Computed values

- SnGeTe2(110) slab [P4/mmm], 6.1 Å thick layer: WC IP 4.07 eV
- BaPtP [P2_13]: DFT (PBE) DOS near EF (about ±0.4 eV) 0.408 states/eV per atom
- CuNi2I6 [C2/m]: r²SCAN+rVV10 (remark: not the ground state) net spin moment 0.50 Bohr magnetons per atom
- HfZrTi2W8 [P3m1], neutral tungsten on the titanium site (next to 3 Ti, 12 W and 1 Zr), 36 atoms per supercell: DFT (PBE) average outward displacement of the defect's nearest neighbors -0.005 Å, maximum displacement of a host atom from its unrelaxed position 0.011 Å
- FeNiB2(010) slab [Amm2], 4.3 Å thick layer: DFT (PBEsol) work function Φ 4.83 eV
- ζ-Fe2N-type ditungsten carbide(001) slab, 7.8 Å thick layer: r²SCAN+SOC DOS near EF (about ±0.2 eV) 0.536 states/eV per atom
- In2Ga(001) slab [I4/mmm], 12.6 Å thick layer: DFT (PBEsol) DOS near EF (about ±0.2 eV) 0.398 states/eV per atom
- Y3Sc2InN6, film with its surfaces parallel to the (010) planes, ~7 Å slab cut parallel to {110} of the tetragonal parent structure, with La occupying the outermost Y sites: DFT (PBE) mean distance to the closest neighbouring atom 2.306 Å, vertical distance between the top and bottom atoms 5.621 Å, substituent–host NN distance in the slab 2.409 Å
- δ-tungsten mononitride [P-6m2]: DFT (PBE) V/N 10.2 Å^3/atom; vs lab value: volume 10.23 Å³/atom (diffraction)
- TaNiSi [F-43m]: DFT (PBEsol) a-axis lattice constant 5.609 Å, volumetric mass density 10.08 g/cc, mean distance to the closest neighbouring atom 2.429 Å, closest atom–atom distance 2.429 Å
- Au3Zn(111) slab [Pm-3m], 7.0 Å thick layer: DFT (PBEsol) work function Φ 5.03 eV
- A15 Mo3Al [Pm-3n]: DFT-LDA DOS near EF (about ±0.4 eV) 0.413 states/eV per atom, shear modulus (VRH average) 131.6 GPa, Young's modulus (Voigt–Reuss–Hill average) 335.5 GPa, elastic constant C11 475.4 GPa, elastic constant C12 134.1 GPa, elastic constant C44 110.5 GPa
- 2H-CuScO2 [P63/mmc], neutral Cu vacancy, 32-atom cell: DFT (PBE) average outward displacement of the defect's nearest neighbors 0.102 Å, maximum displacement of a host atom from its unrelaxed position 0.102 Å
- YAu4In [F-43m]: DFT-LDA (remark: doubtful) V/N 19.4 Å^3/atom
- TaNbC2(11-20) slab [P-6m2], 9.2 Å thick layer: r2SCAN meta-GGA DOS near EF (about ±0.2 eV) 0.303 states/eV per atom
- LiBiO3 [R-3c], (11-20) surface, 10.8 Å film: HSE06@PBE calculated band gap 1.25 eV; vs lab value: bulk LiBiO3 (Pccn): optical gap 1.8 eV (diffuse reflectance)
- Al3PAs2(010) slab [Cc], 6.0 Å thick layer: DFT (PBE) (remark: doubtful: it includes the strain energy of another functional's geometry) E_surf 0.86 J m-2
- PbBi [P2_1/m]: DFT (PBEsol) calculated band gap 0.00 eV
- SnGe3Si2N8 [Pm], aluminum incorporated on the silicon sublattice (site 1 of 2), 1/4 substitution: DFT (PBEsol) a-axis lattice constant 8.021 Å, lattice parameter b 3.093 Å, lattice constant c 8.137 Å, ⟨dNN⟩ (dopant site, 4-fold coordination) 1.860 Å, ΔV_atom/V_atom 1.632 %
- InAl2P3(11-20) slab [P3m1], 4.0 Å thick layer: PBEsol+D3(BJ) conduction band minimum below the vacuum level 3.60 eV
- TaSnS4 [P-3m1]: r²SCAN+D3(BJ) a-axis lattice constant 3.518 Å, lattice constant c 11.82 Å
- WMoTe4, 2D slab: DFT (PBE) DOS near EF (about ±0.4 eV) 0.251 states/eV per atom
- InSbSe3 [R3m], sheet, 2 layers: r²SCAN+D4 (remark: doubtful) conduction band minimum below the vacuum level 5.47 eV
- TaSiC2 [P63mc], Cr substituting for Ta, 1 in 8: DFT (PBE) a-axis lattice constant 3.200 Å, lattice constant c 11.05 Å, ⟨dNN⟩ (dopant site, 4-fold coordination) 2.007 Å, ΔV_atom/V_atom -1.482 %
- TaGeSi [P3212], (0001) surface, 6.7 Å film: DFT (PBE) work function Φ 4.27 eV
- LiHg [R-3m], neutral nitrogen in an interstitial position, 32 atoms per supercell: DFT (PBEsol) DOS near EF (about ±0.4 eV) 0.298 states/eV per atom
- pyrite-type CdS2, chlorine incorporated on the sulfur sublattice, with 12.5% chlorine: DFT (PBE) (remark: doubtful: the moment doesn't fit the electron count, so bands are partly filled on this k-mesh) total magnetization of the cell 0.657 Bohr magnetons, maximum site-projected spin moment 0.256 Bohr magnetons
- rutile TiO2 [P42/mnm], Nb substituting for Ti, 1 in 8: HSE03 (remark: doubtful: the moment doesn't fit the electron count, so bands are partly filled on this k-mesh) calculated maximum gap around the Fermi energy 2.951 eV, calculated E_gap (HOMO-LUMO) 0.000 eV, total magnetization of the cell 0.752 Bohr magnetons, maximum site-projected spin moment 0.119 Bohr magnetons; vs lab value: undoped TiO2 (P42/mnm): band gap 2.92 eV (polycrystal, 93% dense, diffuse reflectance)
- In4Ga3As7 [Cm], neutral In vacancy (site 2 of 4), 42-atom cell, from the pure elements: DFT-LDA (remark: doubtful: it includes the strain energy of another functional's geometry) E_f 3.18 eV
- AuAsTe2(11-20) slab [P3m1], 9.4 Å thick layer: DFT (PBEsol) E_surf 0.10 J m-2
- NbWSe2Te2 [P3m1], V substituting for W, 1 in 4: rev-vdW-DF2 a-axis lattice constant 3.499 Å, lattice constant c 13.32 Å, ⟨dNN⟩ (dopant site, 6-fold coordination) 2.612 Å, ΔV_atom/V_atom -0.222 %
- rhombohedral indium(III) oxide(0001) slab, 7.2 Å thick layer: PBEsol+D3 IP 7.15 eV; vs lab value: In2O3 (Ia-3): ionisation energy 8.15 eV